Simulation summary

## AuO<sub>2</sub>Cl (space group Cmcm), at 1.5 GPa
GGA-PBE results
volume per atom: 17.0 Å³/atom

## BiCuSbCl (space group R3m), at 1 GPa
GGA-PBE results
volume per atom: 30.4 Å³/atom

## Ga<sub>2</sub>CS (space group P3m1), +3.6% biaxial strain in the (10-10) plane
GGA-PBEsol results
remark: doubtful
volume per atom: 17.2 Å³/atom

## Mo3Ru3P2 (space group Pm), at 6 GPa
PET-MAD-S 1.6 (machine-learned potential) results
volume per atom: 13.9 Å³/atom

## ordered Ge<sub>1.5</sub>Si<sub>1.5</sub>N<sub>4</sub> (space group R3)
PET-OMAD-S (machine-learned potential) results
volume per atom: 10.4 Å³/atom

## InY<sub>4</sub>N<sub>5</sub> (space group R-3m)
r2SCAN meta-GGA results
volume per atom: 14.2 Å³/atom

## ordered Mg<sub>0.5</sub>Zn<sub>0.5</sub>Se (space group R3m), at 4.5 GPa
GGA-PBEsol results
volume per atom: 22.6 Å³/atom

## Ag<sub>3</sub>As (space group Pmm2), +2% biaxial strain in the (001) plane
r2SCAN meta-GGA results
volume per atom: 18.1 Å³/atom

## SiZrO<sub>4</sub> (space group R-3m)
GGA-PBEsol results
volume per atom: 9.3 Å³/atom
observed: SiZrO4 (I41/amd): volume 10.91 Å³/atom (diffraction)

## FeCr<sub>3</sub>As<sub>4</sub> (space group P2/m)
GGA-PBEsol results
volume per atom: 14.9 Å³/atom

## Pt2Si (space group I4/mmm), +1.6% biaxial strain in the (110) plane
GGA-PBE results
volume per atom: 16.2 Å³/atom
observed: unstrained Pt2Si (I4/mmm): volume 15.49 Å³/atom (diffraction)

## ordered W<sub>0.5</sub>Mo<sub>0.5</sub>O<sub>3</sub> (space group P2<sub>1</sub>/m), at 12 GPa
GGA-PBEsol results
volume per atom: 13.1 Å³/atom

## ordered InTe<sub>0.5</sub>Se<sub>0.5</sub> (space group Cm), -1.6% uniaxial strain along [100]
PBE+D4 results
volume per atom: 32.3 Å³/atom

## WTaO<sub>4</sub> (space group I-4m2)
r2SCAN meta-GGA results
volume per atom: 11.2 Å³/atom

## Ga3AlN2As2 (space group P3m1)
GGA-PBEsol results
volume per atom: 16.4 Å³/atom

## Sc<sub>2</sub>GaInN<sub>4</sub> (space group P3m1), P3m1 order with 40% unlike pairs
MACE-MPA-0 (machine-learned potential) results
volume per atom: 14.2 Å³/atom

## AlCoMnNb (space group F-43m), -1.5% biaxial strain in the (001) plane
MACE-MPA-0 (machine-learned potential) results
volume per atom: 13.1 Å³/atom

## PdPtTe<sub>4</sub> (space group P2<sub>1</sub>/c), +1.2% uniaxial strain along [001]
DFT-LDA results
volume per atom: 23.9 Å³/atom

## TiSeS (space group Imma)
GGA-PBE results
volume per atom: 21.4 Å³/atom

## ZnTi<sub>3</sub> (space group Pmm2), -1.5% biaxial strain in the (001) plane
PET-OMat-S (machine-learned potential) results
volume per atom: 16.3 Å³/atom

## GaAl2P2Sb (space group Imm2)
PET-OMat-S (machine-learned potential) results
volume per atom: 23.7 Å³/atom

## Au4N3Br2Cl (space group C2), -3% uniaxial strain along [100]
r2SCAN meta-GGA results
volume per atom: 19.6 Å³/atom

## GaAl<sub>2</sub>LuO<sub>6</sub> (space group R3)
MACE-MPA-0 (machine-learned potential) results
volume per atom: 10.1 Å³/atom

## MgGeO<sub>3</sub> (space group Cm)
MACE-MPA-0 (machine-learned potential) results
volume per atom: 11.3 Å³/atom
observed: MgGeO3 (C2/c): volume 10.88 Å³/atom (293 K, diffraction)

## AlScGeO (space group R-3m)
GGA-PBEsol results
volume per atom: 16.0 Å³/atom

## NiAs-type NiTe
DFT-LDA results
volume per atom: 17.5 Å³/atom
observed: volume 18.15 Å³/atom (diffraction)

## L12 Ag<sub>3</sub>Au
GGA-PBEsol results
volume per atom: 16.7 Å³/atom

## TiCaO<sub>3</sub> (space group Amm2)
MS2 results
volume per atom: 11.6 Å³/atom
observed: TiCaO3 (Pnma): volume 11.18 Å³/atom (298 K, diffraction)

## Ge3N4 (space group I-43d)
GGA-PBE results
volume per atom: 11.6 Å³/atom

## FeCr<sub>3</sub>Na<sub>4</sub>O<sub>8</sub> (space group C2)
PBE+U results
volume per atom: 10.8 Å³/atom

## FeBiLa<sub>2</sub>O<sub>6</sub> (space group P-6m2)
GGA-PBE results
volume per atom: 16.3 Å³/atom

## hcp Cu
GFN1-xTB (tight binding) results
volume per atom: 14.0 Å³/atom
observed: Cu (Fm-3m): volume 11.79 Å³/atom (293 K, diffraction)